Simulation summary

Task: estimate the LC-ωPBE result for In1 Nd4 S9 Sb1 [P4_32_12, No. 96] (at the r2SCAN geometry) (remark: 4f levels left out).
Answer: theoretical least direct gap 7.92 eV

Q: What does BLYP give for K6 P5 S20 Yb3 [C2/c, No. 15]?
A: The net magnetic moment is 0.09 μB/atom.

Task: estimate the r²SCAN+D4 result for alpha-Cr.
Answer: bulk modulus 111 GPa
Experimentally, it has a bulk modulus of 160 GPa (298 K).

Task: estimate the PBEsol result for Ge1 In2 Na2 S6 [Cc, No. 9].
Answer: formation energy -0.75 eV/atom

Task: estimate the HSE06+D3 result for C1 Cs2 O3 [P2_1/c, No. 14].
Answer: lattice constant a 6.117 Å, lattice constant b 10.352 Å, lattice constant c 7.804 Å and cell angle β 97.36 degrees

Task: estimate the B3LYP result for Pd(IO3)2 [Pbca].
Answer: lattice constant a 6.536 Å, lattice constant b 6.771 Å and lattice constant c 14.525 Å
Measurements on Pd(IO3)2 (Pbca) find a = 5.839, b = 6.037, c = 15.071 Å (293 K, diffraction, on the paper's own axes).

Q: What does HLE17 give for sulvanite-type Cu3NbSe4 (at the r2SCAN geometry)?
A: The theoretical band gap is 1.55 eV.
When Cu3NbSe4 (P-43m) is measured, the band gap is 2.14 eV (powder, optical absorption).

Q: What does r²SCANh give for B3 Ca4 O10 Pr1 [Cm, No. 8]?
A: The electronic permittivity is 2.94.

Q: What does revPBE+D3 give for C54 TiSi2 [Fddd]?
A: The isotropic shear modulus is 133 GPa, the isotropic Young's modulus is 315 GPa, the isotropic Poisson's ratio is 0.185, the elastic constant C11 is 378 GPa, the elastic constant C12 is 28.9 GPa and the elastic constant C13 is 88.9 GPa.
In the lab, it shows a shear modulus of 115 GPa, a Young's modulus of 264 GPa (293 K) and a Poisson's ratio of 0.188 (single crystal, Hill average of Nakamura's measured elastic constants).

Q: What does SCAN give for RuIn3 [P42/mnm]?
A: The lattice constant a is 6.985 Å and the lattice constant c is 7.272 Å.
In the lab, it shows a = 6.995, c = 7.236 Å (powder X-ray diffraction).

Task: estimate the revPBE result for sphene (CaTiSiO5) [C2/c, No. 15].
Answer: theoretical band gap 2.93 eV

Q: What does revPBE+D3 give for rock-salt CaO [Fm-3m]?
A: The static dielectric constant is 15.1.
Experiment gives it a static permittivity of 11.1 (infrared dielectric response).

Q: What does MS2 give for Ba4Au3Ge20 [Pm-3n]?
A: The lattice constant a is 10.747 Å.
As measured, Ba4Au3Ge20 (Pm-3n) has a = 10.797 Å (clathrate type I, 298 K).

Task: estimate the r²SCANh result for Ag2Mo2O7 [P-1] (remark: of the electrons alone, at long wavelengths).
Answer: refractive index 2.20 and birefringence 0.187

Q: What does vdW-DF2 give for C15 NbCr2 [Fd-3m]?
A: The volume is 14.7 Å³/atom.
Experimentally, it has a volume of 14.13 Å³/atom (diffraction).

Q: What does PBE+U give for Cr1 P4 [C2/c, No. 15] (remark: in its own antiferromagnetic order)?
A: The net magnetic moment is 0.00 μB/atom.